First-principles data

According to LDA, cubic Ba2RuInO6 (Fm-3m) (remark: not the ground state) has a largest local magnetic moment (spin contribution) of 1.765 μB. According to HSE06, tetragonal Sr2FeO2F2 (I4/mmm) (under uniaxial strain of -2.4% in the [110] direction) has a largest local magnetic moment (spin contribution) of 3.558 μB, a total energy per atom referenced to zero strain of 5.576 meV atom⁻¹ and a uniaxial stress (tension positive) of -4.990 GPa. At the r²SCAN level, CaMo2O4 (I41/amd) (+1.2% uniaxial strain along [100]) shows a largest local magnetic moment (spin contribution) of 1.678 μB, a total energy per atom referenced to zero strain of 1.484 meV atom⁻¹ and a uniaxial stress (tension positive) of 3.310 GPa. According to LDA, CuCrO2 (Cmcm) (at 4.5 GPa) has a largest local magnetic moment (spin contribution) of 2.774 μB. In experiments on CuCrO2 (R-3m), the ordered moment is 2.8 μB (for Cr, give or take 0.2, the largest moment of an elliptical helix, at 5 K, by neutron diffraction, on a single crystal). According to WC, orthorhombic manganese dioxide (MnO2) (Pnnm) (under 4.5 GPa pressure) has a largest local magnetic moment (spin contribution) of 2.514 μB. As measured, MnO2 (rutile, P42/mnm) at ambient pressure has an ordered moment of 2.34 μB (for Mn, neutron scattering). At the PBEsol+D3 level, GdCuO2 (P63/mmc) shows a largest local magnetic moment (spin contribution) of 6.970 μB. At the r²SCAN level, rhombohedral BiFeO3 (R3c) (-1.5% uniaxial strain along [0001]) shows a largest local magnetic moment (spin contribution) of 3.877 μB. In experiments on BiFeO3 (R3c), the ordered moment is 3.9 μB (for Fe, give or take 0.2, including the spin that spreads onto neighbouring oxygen, at 5 K, by inelastic neutron scattering, on a single crystal). At the HISS level, cubic Fr2MnCl6 (Fm-3m) shows a largest local magnetic moment (spin contribution) of 3.341 μB. According to r²SCANh, monoclinic Ba2Er2O5 (C2/m) has a largest local magnetic moment (spin contribution) of 2.961 μB. According to HSE06, rhombohedral Li2ReBr6 (R-3) (remark: not the ground state) has a largest local magnetic moment (spin contribution) of 2.285 μB. According to HSE06, Sr2Mn2OSe2F2 (I4/mmm) (at 12 GPa) has a largest local magnetic moment (spin contribution) of 4.227 μB. According to MS-PBEl, rhombohedral LiFeF6 (R-3) has a largest local magnetic moment (spin contribution) of 2.307 μB. At the r²SCAN level, orthorhombic Mn3HgS3Te (Pmm2) (remark: not the ground state) shows a largest local magnetic moment (spin contribution) of 4.492 μB. At the LDA level, orthorhombic manganese(II) telluride (MnTe) (Cmc2_1) shows a largest local magnetic moment (spin contribution) of 4.473 μB. In experiments on MnTe (hexagonal NiAs type, P63/mmc), the ordered moment is 4.8 μB (for Mn, neutron diffraction). According to HSE06, rhombohedral Sr2FeCuO6 (R-3) (at the lattice parameters of Sr2FeAuO6) has a largest local magnetic moment (spin contribution) of 2.936 μB. At the r²SCAN level, trigonal Li3CeBi2 (P-3m1) (+1.5% (10-10) biaxial strain, out-of-plane dimension fixed) shows a largest local magnetic moment (spin contribution) of 1.062 μB, a total energy per atom referenced to zero strain of 3.243 meV atom⁻¹ and an average of the two in-plane principal stresses (tension taken as positive) of 1.383 GPa. According to LDA, MnCr2S4 (P-1) has a largest local magnetic moment (spin contribution) of 4.066 μB. In the lab, MnCr2S4 (Fd-3m) shows an ordered moment of 4.7 μB (for Mn, at 4.2 K, by neutron diffraction). According to HSE06, SbCrO3 (R3c) (remark: doubtful) has a largest local magnetic moment (spin contribution) of 2.557 μB. According to HSE06, trigonal Pb2MnI6 (P-31m) has a largest local magnetic moment (spin contribution) of 4.552 μB. According to r²SCAN+D4, AgCuF6 (P312) has a largest local magnetic moment (spin contribution) of 1.060 μB. At the HSE12s level, triclinic AgO2F6 (P-1) (under 1 GPa pressure) shows a largest local magnetic moment (spin contribution) of 0.327 μB. At the HSE12 level, 1T-VS2 (P-3m1) (+1.12% shear strain between [11-20] and [0001]) shows a largest local magnetic moment (spin contribution) of 1.186 μB. According to vdW-DF-cx, rhombohedral MnHfO3 (R-3) has a largest local magnetic moment (spin contribution) of 4.426 μB. According to vdW-DF-C09, MoTlOCl4 (C2) (+1.5% biaxial strain in the (100) plane, other dimensions held) has a largest local magnetic moment (spin contribution) of 0.735 μB, a total energy per atom referenced to zero strain of 2.295 meV atom⁻¹ and an average of the two in-plane principal stresses (tension taken as positive) of 1.078 GPa. According to PBEsol+U, CoVO3 (Cmcm) has a largest local magnetic moment (spin contribution) of 2.761 μB. At the rev-vdW-DF2 level, cubic barium iron tantalate (Ba2FeTaO6) (Fm-3m) (remark: not the ground state) shows a largest local magnetic moment (spin contribution) of 3.966 μB. According to vdW-DF-cx+U, rhombohedral LiFeHf2O6 (R3) has a largest local magnetic moment (spin contribution) of 4.295 μB. According to PBEsol+SOC, orthorhombic RuNO2F6 (Cmmm) (under 6 GPa pressure) (remark: doubtful: differences from other cells or methods may come from unequal k-meshes, smearings or other settings) has a largest local magnetic moment (spin contribution) of 2.030 μB. According to DD-PBE0, NiO (R-3m) (-1.5% uniaxial strain along [11-20]) has a largest local magnetic moment (spin contribution) of 1.420 μB. Experimentally, unstrained NiO (NaCl type, rhombohedrally distorted, R-3m) has an ordered moment of 1.8 μB (for Ni). According to PBEsol+SOC, rhombohedral Ba2SrMn2O8 (R-3m) (-1.5% isotropic strain within the (0001) plane) has a largest local magnetic moment (spin contribution) of 1.561 μB and a magnitude of the largest atomic orbital magnetic moment of 0.033 μB. At the r²SCANh level, rhombohedral EuOH (R-3m) shows a largest local magnetic moment (spin contribution) of 6.031 μB. At the vdW-DF-cx level, TaV2MoO6 (R3) (at 7.5 GPa) (remark: doubtful: it relaxed to a cell whose proportions differ from the given one's by over 8%) shows a largest local magnetic moment (spin contribution) of 1.745 μB.